Computed values

Cu3AsTe2Se2 (C2, monoclinic) by SevenNet-l3i5 (machine-learned potential) (remark: without LO-TO splitting) → highest-frequency Γ mode without LO–TO splitting 196 cm⁻¹
Au3Cs3P2 (R-3m, rhombohedral), uniaxially strained by +0.75% along [11-20] by DFT-r2SCAN (remark: without LO-TO splitting) → highest-frequency Γ mode without LO–TO splitting 308 cm⁻¹
AlIn2GaO6 (P-6m2), on the lattice of ScIn2GaO6 by DFT-r2SCAN (remark: without LO-TO splitting) → highest-frequency Γ mode without LO–TO splitting 656 cm⁻¹
Sr3SSe2 (P-3m1, trigonal), uniaxially strained by -0.5% along [1-100] by DFT-r2SCAN (remark: without LO-TO splitting) → highest-frequency Γ mode without LO–TO splitting 236 cm⁻¹
Zn2Ge (Fm-3m, cubic), in the Zn2Si lattice by DFT-HSE06 (remark: without LO-TO splitting) → highest-frequency Γ mode without LO–TO splitting 180 cm⁻¹
2H-gallium monoarsenide by bond-order (force field) (remark: without LO-TO splitting) → highest-frequency Γ mode without LO–TO splitting 309 cm⁻¹; vs experiment: GaAs (P63mc): highest zone-centre phonon 267 cm⁻¹ (nanostructure, Raman scattering at room temperature)
CuAgSi (F-43m, cubic) by DFT (LDA) (remark: without LO-TO splitting) → highest-frequency Γ mode without LO–TO splitting 302 cm⁻¹
RhFeBaP2 (I-4m2, tetragonal) by AM05 (remark: without LO-TO splitting) → highest-frequency Γ mode without LO–TO splitting 407 cm⁻¹
Zn4RhSc (F-43m, cubic), uniaxially strained by +2.4% along [001] by DFT-PBEsol (remark: without LO-TO splitting) → highest-frequency Γ mode without LO–TO splitting 342 cm⁻¹
AuKSe2 (P4/mbm, tetragonal), -3% isotropic strain within the (100) plane by DFT-PBEsol (remark: without LO-TO splitting) → highest-frequency Γ mode without LO–TO splitting 234 cm⁻¹; vs experiment: unstrained AuKSe2 (P4/mbm): highest zone-centre phonon 231 cm⁻¹ (far-infrared absorption)
AgPt (Pm-3m, cubic) by DFT-PBEsol (remark: without LO-TO splitting) → highest-frequency Γ mode without LO–TO splitting 183 cm⁻¹
BaTiAs2 (P63/mmc), +3.6% biaxial strain in the (0001) plane by HISS (remark: without LO-TO splitting) → highest-frequency Γ mode without LO–TO splitting 263 cm⁻¹
Ni2PtCo (P4/mmm) by DFT-r2SCAN (remark: without LO-TO splitting) → highest-frequency Γ mode without LO–TO splitting 256 cm⁻¹
Sn2Si2CGe3 (Amm2, orthorhombic), uniaxially strained by -1.5% along [001] by DFT-r2SCAN (remark: without LO-TO splitting) → highest-frequency Γ mode without LO–TO splitting 531 cm⁻¹
Pt3La2Si (Pmm2, orthorhombic) by SevenNet-l3i5 (machine-learned potential) (remark: without LO-TO splitting) → highest-frequency Γ mode without LO–TO splitting 318 cm⁻¹
SnHf2 (Cmmm, orthorhombic), under biaxial strain of +2% in the (100) plane, other dimensions fixed by DFT-r2SCAN (remark: without LO-TO splitting) → highest-frequency Γ mode without LO–TO splitting 165 cm⁻¹
lanthanum indium oxide (P63/mmc, hexagonal), uniaxially strained by -2% along [11-20] by DFT-r2SCAN (remark: without LO-TO splitting) → highest-frequency Γ mode without LO–TO splitting 633 cm⁻¹
BiOsNb (F-43m, cubic), in the NbOsSb lattice by DFT-HSE06 (remark: without LO-TO splitting) → highest-frequency Γ mode without LO–TO splitting 208 cm⁻¹
Hf2ZrGa3 (Cmmm), +1.5% biaxial strain in the (001) plane by DFT-r2SCAN (remark: without LO-TO splitting) → highest-frequency Γ mode without LO–TO splitting 217 cm⁻¹
SrCO3 (R3m) by DFT-HSE06 (remark: without LO-TO splitting) → highest-frequency Γ mode without LO–TO splitting 1483 cm⁻¹; vs experiment: SrCO3 (Pnma): highest zone-centre phonon 1546 cm⁻¹ (298 K, Raman spectroscopy)
TiMnRhPb (F-43m) by DFT-PBEsol (remark: without LO-TO splitting) → highest-frequency Γ mode without LO–TO splitting 221 cm⁻¹
Sn4SiGe5 (Imm2), -3% biaxial strain in the (010) plane by MACE-MPA-0 (machine-learned potential) (remark: without LO-TO splitting) → highest-frequency Γ mode without LO–TO splitting 292 cm⁻¹
ZrRu3B (Pm-3m) by HISS+SOC (remark: without LO-TO splitting) → highest-frequency Γ mode without LO–TO splitting 663 cm⁻¹
In3GaAl2N6 (P3m1), -2.4% biaxial strain in the (0001) plane by DFT-HSE06 (remark: without LO-TO splitting) → highest-frequency Γ mode without LO–TO splitting 836 cm⁻¹